Simulation summary

With DFT-PBEsol, we obtain for In(OH)3 (R3c) (compare: structure) a V0 (PBEsol) of 9.15 Å3/atom and an energy of formation ΔEf (GGA-PBEsol) of -1.274 eV atom⁻¹. When In(OH)3 (Im-3) is measured, the formation enthalpy is -895 kJ/mol (298 K).
With DFT-PBEsol, we obtain for Pb2LuNbO6 (R3) (compare: mixture) a V0 (PBEsol) of 14.11 Å3/atom and an energy of formation ΔEf (GGA-PBEsol) of -2.347 eV atom⁻¹.
Calculations on Y2Th5O13 (P1, no. 1) (compare: mixture) with DFT-PBEsol yield a V0 (PBEsol) of 14.66 Å3/atom and an energy of formation ΔEf (GGA-PBEsol) of -3.824 eV atom⁻¹.
Calculations on Zn(OH)F (P3m1) (compare: structure) with DFT-PBEsol yield a V0 (PBEsol) of 9.69 Å3/atom and an energy of formation ΔEf (GGA-PBEsol) of -1.642 eV atom⁻¹. When Zn(OH)F (Pnma) is measured, the volume is 9.38 Å³/atom (diffraction).
With DFT-PBEsol, we obtain for Cu3ScAl4O12 (Im-3, no. 204) (compare: mixture) a V0 (PBEsol) of 8.80 Å3/atom and an energy of formation ΔEf (GGA-PBEsol) of -2.164 eV atom⁻¹.
Calculations on C-type aluminium metaphosphate (compare: mixture) with DFT-PBEsol yield a V0 (PBEsol) of 11.61 Å3/atom and an energy of formation ΔEf (GGA-PBEsol) of -2.418 eV atom⁻¹. Experiment gives AlP3O9 (Cc) a volume of 11.39 Å³/atom (diffraction).
With DFT-PBEsol, we obtain for Ba3Y2UO9 (P63/mmc, no. 194) (compare: mixture) a V0 (PBEsol) of 16.77 Å3/atom and an energy of formation ΔEf (GGA-PBEsol) of -3.214 eV atom⁻¹.
With DFT-PBEsol, we obtain for RbMnFeS3 (C2221, no. 20) (compare: mixture) a V0 (PBEsol) of 22.04 Å3/atom, an energy of formation ΔEf (GGA-PBEsol) of -0.809 eV atom⁻¹ and a maximum local magnetic moment (PBEsol) of 2.22 Bohr magnetons.